First-principles data

formula; space group; case; observed; theory; remark; result
TaScO4; P2_1; +4.5% shear strain between [100] and [010]; -; DFT (r2SCAN); doubtful; hole mass (harmonic mean over directions) 3.359 m_e
SnY2Te4; Cm; at 1 GPa; -; revM06; -; theoretical smallest direct gap 2.476 eV
C12H16CdN2S8; C2/m; +1.6% biaxial strain in the (010) plane; -; r2SCAN+D3(BJ); -; volume 13.7 Å³/atom
Zn2Hg2MgTe5; R3m; R3m order with 21% unlike pairs; -; PET-OMat-S (machine-learned potential); -; volume 33.4 Å³/atom
InRuMg; Amm2; -1.2% biaxial strain in the (001) plane; -; PET-MAD-S 1.6 (machine-learned potential); -; "energy relative to the unstrained cell 3.399 meV/atom; mean in-plane stress, positive in tension -2.710 GPa"
In2Au3Co; Cm; -; -; PBEsol+DMFT; -; "largest lasting moment of a d shell in the paramagnet 0.830 μB; largest instantaneous moment of a d shell 1.565 μB; mass enhancement of the quasiparticles 1.914"
Nb2Mo2CN; P3m1; -; -; MACE-MPA-0 (machine-learned potential); -; volume 13.1 Å³/atom
Sc2OS2; P4/nmm; -; -; HISS; doubtful; theoretical smallest direct gap 0.912 eV
C8H16N2O8S2; P-1; -1% uniaxial strain along [001]; -; r2SCAN+D3(BJ); -; "energy relative to the unstrained cell 0.001 meV/atom; uniaxial stress, positive in tension -0.187 GPa"
Ni5Pd4CoFe; Cm; -1.5% biaxial strain in the (001) plane; -; DFT (r2SCAN); -; net magnetic moment 0.91 μB/atom
Cd12V; Im-3; -; -; PET-OMat-S (machine-learned potential); -; formation energy 0.08 eV/atom
Re2O2BrCl3; C2; -; -; BEEF-vdW; -; density of states within about 0.2 eV of the Fermi level 0.535 states/eV per atom
Ga2Ni4LuLa; P-6m2; -; -; PET-OMat-S (machine-learned potential); -; "shear modulus (Hill average) 36.86 GPa; Young's modulus (Hill average) 97.36 GPa; elastic constant C11 178.2 GPa; elastic constant C12 80.87 GPa; elastic constant C13 53.78 GPa; elastic constant C33 112.7 GPa"
Sc4AsS4; C2/m; +4.5% uniaxial strain along [100]; -; DFT (LDA); -; density of states within about 0.2 eV of the Fermi level 0.286 states/eV per atom
C2H8BrN; C2/m; -; -; r2SCAN+D3(BJ); doubtful; hole mass (harmonic mean over directions) 1.960 m_e
CuSc2Hf; P4/mmm; -; -; WC; -; formation energy -0.12 eV/atom
NbTi2SiGe5; C2; -; -; DFT (r2SCAN); -; mean distance from the Nb site to its 10 nearest neighbours 2.770 Å
Ta5Al; Cmmm; -; -; EAM (force field); doubtful: it relaxed to a cell whose proportions differ from the given one's by over 8%; bulk modulus 161 GPa
HgPbF6; R-3; -; -; DFT (r2SCAN); -; volume 15.9 Å³/atom
GaAu4Ca2Ge3; P-4m2; -; -; DFT (PBEsol); -; volume 20.0 Å³/atom
Pb5Zn2S5Se2; Cm; -; -; SCAN; -; mean electron effective mass 0.40 m_e
ZrTiMo2S8; P-6m2; -; -; rev-vdW-DF2; -; formation energy -1.17 eV/atom
YBaAs; I4/mmm; -; -; PET-MAD-S 1.6 (machine-learned potential); -; formation energy -1.12 eV/atom
Hf3V4N7; C2/m; -; -; DFT (PBEsol); -; volume 10.0 Å³/atom
In2SrO4; Ama2; -; In2SrO4 (Pnma): volume = 13.10 Å³/atom (diffraction); PET-OMAD-S+D3(BJ) (machine-learned potential); -; volume 16.9 Å³/atom
Al2Ga3P4Sb; Imm2; +3% biaxial strain in the (001) plane; -; hybrid DFT (HSE06); -; "theoretical smallest direct gap 1.461 eV; energy relative to the unstrained cell 15.73 meV/atom; mean in-plane stress, positive in tension 3.646 GPa"
A15 Mo3Si; Pm-3n; -1.5% uniaxial strain along [001]; -; rSCAN; doubtful; density of states within about 0.2 eV of the Fermi level 0.472 states/eV per atom
Au8Mo; I4/mmm; -; -; DFT (PBEsol); -; "density 18.23 g/cm³; mean distance to the nearest neighbour 2.833 Å; lattice constant a 8.807 Å; lattice constant c 3.928 Å; mean distance from the Au site to its 12 nearest neighbours 2.888 Å"
Hg4BaSb2; C2/m; -; -; hybrid DFT (HSE06); -; theoretical band gap 0.00 eV
Fe; Fm-3m; +1.5% uniaxial strain along [111]; unstrained Fe (γ (fcc), Fm-3m): ordered moment = 0.7 μB (for Fe, approximate, metastable γ-Fe at low temperature); rMS-RPBEl; doubtful; "largest spin moment on one atom 2.681 μB; energy relative to the unstrained cell -5.837 meV/atom; uniaxial stress, positive in tension 3.420 GPa"
In7GaSe4S4; P3m1; +3% biaxial strain in the (0001) plane, other dimensions held; -; r2SCAN+D3(BJ); -; "hole mass (harmonic mean over directions) 0.336 m_e; energy relative to the unstrained cell 14.41 meV/atom; mean in-plane stress, positive in tension 2.706 GPa"
Sn2Cu5S7; C2; +1.2% biaxial strain in the (100) plane; -; DFT (r2SCAN); -; "longest distance from Cu to its first shell of neighbours 2.332 Å; strain normal to the (100) plane -1.408 %"